Calculated properties

CuRhF6 [P-31c] by r2SCAN -> highest spin moment of any atom 0.999 Bohr magnetons
MoMg₃N₄ [C2/m], neutral nitrogen vacancy defect (Vac_N) (site 2 of 3), cell size N_atoms = 48 by PBEsol (remark: doubtful: differences from other cells or methods may come from unequal k-meshes, smearings or other settings) -> highest spin moment of any atom 0.378 Bohr magnetons
CuBa₂P₂O₈ [C2/m] by r2SCAN (remark: not the ground state) -> highest spin moment of any atom 0.700 Bohr magnetons
Hf2Ti2VN5 [R-3m], P substituting for N (next to 6 Hf), 6.67% P by PBEsol (remark: doubtful) -> highest spin moment of any atom 0.532 Bohr magnetons
Sn₃Mn₂O₈ [C2/m] by r2SCAN+rVV10 -> highest spin moment of any atom 4.288 Bohr magnetons
rhombohedral CrCl3 [R-3], Pt substituting for Cr, 1 in 8 by HSE06 (remark: doubtful) -> highest spin moment of any atom 2.772 Bohr magnetons
Na2UI6 [R-3], sheet, 1 layer by HSEsol -> highest spin moment of any atom 2.052 Bohr magnetons
VSb₂Se₄ [C2/m] by EV93 -> highest spin moment of any atom 2.548 Bohr magnetons
PdCo [P6̄m2], (112̄0) surface, 4.0 Å thick film by HSE06 -> highest spin moment of any atom 2.497 Bohr magnetons
Cu₂MnRb₂Te₄, film with its surfaces parallel to the (110) planes, ≈8-Å-thick layer with the outermost Te substituted by S, indices in the ordered crystal's lattice basis by PBEsol -> highest spin moment of any atom 2.887 Bohr magnetons
TiK₃Cl₆ [R3̄] by r2SCAN -> highest spin moment of any atom 0.876 Bohr magnetons
CsMg4As3 [P4/mmm], neutral As vacancy (8-fold site), 32-atom cell by TASK -> highest spin moment of any atom 0.017 Bohr magnetons
RhCoF₆ [R3̄], (112̄0) surface, 7.4 Å thick film by HISS -> highest spin moment of any atom 3.355 Bohr magnetons
Bi₂SrS₄ [Cmcm], sulfur-site arsenic (As_S) (next to 4 Bi), 1 out of 16 by LDA (remark: doubtful: differences from other cells or methods may come from unequal k-meshes, smearings or other settings) -> highest spin moment of any atom 0.297 Bohr magnetons
YMn3Ga4O12 [Im-3] by r2SCAN (remark: not the ground state) -> highest spin moment of any atom 3.467 Bohr magnetons, ν_H 0.288, v_L (polycrystal) 7.782 km s⁻¹, transverse sound velocity v_t of the polycrystalline aggregate 4.249 km s⁻¹, θ_D from elastic constants 656.2 K
MnCsBr₃ [P6₃/mmc] by r2SCAN (remark: not the ground state) -> highest spin moment of any atom 4.600 Bohr magnetons, orbital moment of the most magnetic element 0.013 Bohr magnetons [experimental value: ordered moment 3.3 μB (for Mn, extrapolated to 0 K, by neutron scattering)]
NiSeO₄ [Cmcm] by SCAN -> highest spin moment of any atom 1.710 Bohr magnetons
Sr4TiRuO8 [Cmmm] by HSE06 -> highest spin moment of any atom 1.509 Bohr magnetons
CoSbO₄ [C2/c] by LDA -> highest spin moment of any atom 1.593 Bohr magnetons
CrLi₂O₂F [P3̄m1] by r2SCAN+rVV10 (remark: not the ground state) -> highest spin moment of any atom 2.574 Bohr magnetons
Pt₂CoRh [R3̄m] by HSE06 -> highest spin moment of any atom 2.307 Bohr magnetons
PbTlBr₃ [Cmcm], bromine-site selenium (Se_Br) (2-fold site), 1 out of 18 by HSE06 (remark: doubtful) -> highest spin moment of any atom 0.772 Bohr magnetons
MnTi₂F₉ [P3̄m1] by N12 -> highest spin moment of any atom 4.506 Bohr magnetons
Mg2PN3 [Cmc21], Re substituting for Mg, 1 in 16 by r2SCAN (remark: doubtful: two programs disagree under PBEsol) -> highest spin moment of any atom 1.494 Bohr magnetons
CsReF6 [R-3] by mBEEF -> highest spin moment of any atom 1.670 Bohr magnetons
MnScCsBr₆ [P312], (112̄0) surface, 6.8 Å thick film by HSE06 -> highest spin moment of any atom 4.526 Bohr magnetons
Ni₂AsPO₈ [Imm2] by TPSS -> highest spin moment of any atom 0.894 Bohr magnetons
Pt₂HfS₆ [R3̄], hafnium-site bismuth (Bi_Hf), 1 out of 4 by HLE17 -> highest spin moment of any atom 0.106 Bohr magnetons
H₂MnOCl₂ [Pnma] by PBEsol+U -> highest spin moment of any atom 4.648 Bohr magnetons
CrSrBaO₄ [P2₁/m] by HSE06 -> highest spin moment of any atom 1.596 Bohr magnetons
Pb₂FeAcO₆ [R3] by N12 -> highest spin moment of any atom 1.072 Bohr magnetons
In6NP5 [P3m1], Si substituting for N, 1 in 4 by r2SCANh -> highest spin moment of any atom 0.297 Bohr magnetons